Calculations on Br₃K₂ (No. 167) with PBE+D4 (remark: doubtful: it includes the strain energy of another functional's geometry) yield a formation energy per atom of -1.36 eV atom⁻¹. With r2SCAN, we obtain for Au3PS3 (R3c) a calculated bandgap energy of 1.99 eV. Calculations on NbW (No. 65) with PBE yield a bulk modulus B_0 of 241 GPa. Calculations on Ga-I with PBEsol yield a unit cell dimension a of 4.548 angstrom, a c-axis length of 4.476 angstrom, a calculated density of 5.962 g cm⁻³, an average nearest-neighbor distance ⟨d_NN⟩ of 2.492 angstrom and a shortest interatomic distance involving Ga of 2.492 angstrom. Experiment gives Ga (Cmce) a = 4.52 Å (A11, 293 K, on the paper's own axes) and a density of 5.905 g/cm³ (298 K). Calculations on Ga₂N₃Y (No. 164) with MACE-MPA-0 (machine-learned potential) yield a G_H of 39.38 GPa, a Young's modulus E in the Hill approximation of 109.4 GPa, a single-crystal elastic constant C11 of 256.6 GPa, a single-crystal elastic constant C12 of 119.1 GPa, a single-crystal elastic constant C13 of 92.30 GPa and a single-crystal elastic constant C33 of 368.0 GPa. Calculations on CdS (P63mc) (at 1.5 GPa) with PBE yield a unit cell dimension a of 4.164 angstrom, a c-axis length of 13.58 angstrom, a calculated density of 4.707 g cm⁻³, an average nearest-neighbor distance ⟨d_NN⟩ of 2.548 angstrom, a minimum first-shell distance around S of 2.547 angstrom and a longest S bond length in the first coordination shell of 2.550 angstrom. Measurements on CdS (wurtzite, zincblende) at ambient pressure find a density of 4.82 g/cm³ (300 K). Calculations on AlLa₂MnO₆ (No. 123) (under 5 GPa) with LDA yield a density of states within about 0.2 eV of the Fermi energy of 0.132 states/eV per atom. With r2SCAN+rVV10, we obtain for Co10Pt5Ni (Pm) a magnetic moment of 1.38 μ_B/atom. With LAK, we obtain for La₂Lu₂Si₃ (No. 187) (under 1.5 GPa) an atomic volume of 30.6 Å³ per atom. Calculations on an isolated sheet of Cd₂SSe with PBE yield an electron band mass of 0.49 m₀. Calculations on an isolated sheet of GaS (under an in-plane biaxial strain of +4.8%) with PBEsol+D3(BJ) (remark: without LO-TO splitting) yield a highest-frequency Γ mode without LO–TO splitting of 337 cm-1. With PBEsol, we obtain for BaO₅Ti₂ (No. 5) (under biaxial strain of -1.2% in the (100) plane) a longest Ti bond length in the first coordination shell of 2.149 angstrom and an out-of-plane strain ε_⊥ for the (100) orientation of 0.888 %. With PBEsol, we obtain for AlN₆Sc₄Y (No. 6) (under +3.6% shear between [001] and [010]) an E_strain of 6.526 meV per atom and a tangential stress of 5.127 GPa. Calculations on CoNiPt₂Si₄ (No. 6) (under +4.5% shear between [001] and [010]) with PBEsol yield a calculated bandgap energy of 0.00 eV. With HSE06@PBE, we obtain for AlB5N6 (R3) (at 2 GPa) a calculated minimum direct band gap of 7.041 eV. With r2SCAN+D4, we obtain for AuCs₂I₆Tl (No. 123) (under 8 GPa) (remark: doubtful) a density of states within about 0.2 eV of the Fermi energy of 0.164 states/eV per atom. Calculations on stranskiite (As₂CuO₈Zn₂) (under biaxial strain of +2.25% in the (010) plane) with HSE06 yield a calculated bandgap energy of 3.85 eV. Calculations on HfO₈Ti₂Zr (No. 3) (+1.5% [010] uniaxial strain, lateral dimensions fixed) with r2SCAN yield an electron band mass of 2.04 m₀. Calculations on GaN₂Sc (No. 156) with RPBE (remark: doubtful) yield a hole effective mass (harmonic mean over directions) of 0.742 m₀. Calculations on MoRe₃S₄Te₄ (No. 160) (under biaxial strain of +3% in the (0001) plane) with r2SCAN (remark: doubtful: it includes the strain energy of another functional's geometry) yield an E_strain of 22.20 meV per atom. Calculations on Ni3Fe (I4/mmm) (-0.75% uniaxial strain along [110]) with MACE-MPA-0 (machine-learned potential) yield an E_strain of 0.558 meV per atom and a tension-positive uniaxial stress of -2.165 GPa. Calculations on α-NaS (P-62m) (+2.4% biaxial strain in the (0001) plane, other dimensions held) with PBE+D3(BJ) yield a hole effective mass (harmonic mean over directions) of 1.107 m₀. With PBEsol, we obtain for CdRh₂Sn (No. 225) (under 2.5 GPa) a density of states within about 0.2 eV of the Fermi energy of 0.602 states/eV per atom and a ⟨v_F⟩ of 3.830 10⁵ m/s. Calculations on Hf5ZrN6 (P2/m) with vdW-DF-cx yield an atomic volume of 11.6 Å³ per atom. Calculations on N₂TiW (No. 166) (under 1.5 GPa) with PBE yield an atomic volume of 9.9 Å³ per atom. With LDA, we obtain for HfO₄Si (No. 65) an atomic volume of 9.9 Å³ per atom. When HfO4Si (I41/amd) is measured, the volume is 10.73 Å³/atom (diffraction). With PBEsol, we obtain for TaVTe2 (R-3m) a calculated density of 10.55 g cm⁻³, an average nearest-neighbor distance ⟨d_NN⟩ of 2.756 angstrom, a unit cell dimension a of 3.280 angstrom, a c-axis length of 24.67 angstrom and an avg. NN distance at the Te site (6 neighbors) of 2.796 angstrom. With vdW-DF-C09, we obtain for Br₂Sn (No. 62) (-3.6% biaxial strain in (001), no Poisson relaxation) (remark: doubtful) a hole effective mass (harmonic mean over directions) of 0.504 m₀. With PBE, we obtain for cubic BaSnO3 (Pm-3m) an atomic volume of 14.7 Å³ per atom. In the lab, it shows a volume of 13.87 Å³/atom (diffraction). With PBE, we obtain for a sheet of Hf4SSeTe6 (remark: doubtful) an E_vac − E_F of 4.81 eV. Calculations on FIn (No. 225) with r2SCAN yield a hole effective mass (harmonic mean over directions) of 0.235 m₀. With LDA, we obtain for MgO₃Ti (No. 140) (remark: doubtful) a hole effective mass (harmonic mean over directions) of 0.713 m₀.